Task: estimate the hybrid DFT (HSE06) result for Ba1 S1 Se3 Sr5 Te2 (space group Cm).
Answer: calculated E_g 2.62 eV

Task: estimate the HSE12 result for Ag2Pd3Zn (space group P4/mmm) (remark: doubtful: it relaxed to a cell whose proportions differ from the given one's by over 8%).
Answer: calculated E_g 0.00 eV

Q: What does DFT (LDA) give for Ca2 Mo1 O5 (space group C2) (under an applied pressure of 6 GPa)?
A: The calculated E_g is 2.87 eV.

As measured, Te1 Zn1 (F-43m) has a band gap of 2.39 eV (2 K).
Task: estimate the RS-DDH result for Te1 Zn1 (space group P6₃mc).
Answer: calculated E_g 2.09 eV

Task: estimate the hybrid DFT (HSE06) result for Ru3CN2 (space group Amm2) (on the lattice of Ta3CN2).
Answer: calculated E_g 0.00 eV

Task: estimate the TASK result for Be1 Bi4 Cd1 Sn2 (space group I4̄).
Answer: calculated E_g 0.00 eV

Q: What does hybrid DFT (HSE06) give for Ga1 In3 P2 Sb2 (space group C2/m) (using the In₃GaAs₂Sb₂ cell parameters)?
A: The calculated E_g is 0.00 eV.

Measurements on In3GaAs4 (alloy, F-43m) find a band gap of 0.57 eV (13 K, photoluminescence).
Q: What does r²SCAN+SOC give for In3GaAs4 (space group P-4m2) (remark: doubtful: the gap is so narrow that the bands may be crossed or inverted)?
A: The calculated E_g is 0.06 eV.

Q: What does HSE06+D3(BJ) give for Mo2 S7 Se1 Ta2 (space group P3m1)?
A: The calculated E_g is 0.00 eV.

Q: What does r²SCAN+D4 give for Bi1 In1 O3 (space group Pnma)?
A: The calculated E_g is 3.00 eV.

Task: estimate the hybrid DFT (HSE06) result for Cu8 O3 Se1 (space group F4̄3m).
Answer: calculated E_g 2.07 eV

Task: estimate the mBJ result for pyrite-type GeN₂ (space group Pa3̄) (under an applied pressure of 15 GPa).
Answer: calculated E_g 4.38 eV